Crystal, Space group, Functional, Remark, Heat of formation [eV atom⁻¹], experimental value
orthorhombic cesium zinc tin selenide (Cs2ZnSn3Se8), P2_12_12_1, HSE06 hybrid DFT, it relaxed far from the starting structure, -0.78, -
Heusler Fe2MnSi, -, MS2, -, -0.34, -
rock-salt LiCl, Fm-3m, PBE0, -, -1.96, "formation enthalpy = -408.5 kJ/mol, or -2.117 eV/atom (compiled standard enthalpy)"
tetragonal intermetallic Zr2Co, I4/mcm, PBE+D3, -, -0.28, "formation enthalpy = -79.19 kJ/mol (298 K, direct synthesis calorimetry)"